Crystal, Symmetry, Case, Functional, Electron affinity [eV], experiment
chalcopyrite copper indium diselenide, "I4̄2d, No. 122", "(110) slab, 10.2 Å thick film", hybrid DFT (HSE06), 4.18, CuInSe2 (I-42d): electron affinity 4.58 eV
indium monotelluride, -, isolated sheet, RPBE, 3.39, -
monoclinic Cu2GeS3, Cc, "(010) surface, 11.2 Å film", HSEsol, 4.31, -
ordered Mo₀.₂₅W₀.₇₅Te₂, -, isolated sheet, DFT (PBEsol), 3.60, -
aluminum antimonide, -, "(110) slab, 11.0 Å thick film", DFT (LDA), 4.50, "electron affinity 3.6 eV ((110) face, photoelectric threshold minus the band gap)"
α-alumina, -, "(101̄1) slab, 7.9 Å thick film", HSE06@PBE, 3.22, Al2O3 (phase not stated): electron affinity 1.92 eV
CuPt-ordered In₀.₅Ga₀.₅Sb, -, "(112̄0) slab, 9.1 Å thick film", DFT (PBE), 3.96, -
HgCdS2, P63mc, "(10-10) surface, 3.6 Å film", HSE06@PBE, 3.96, -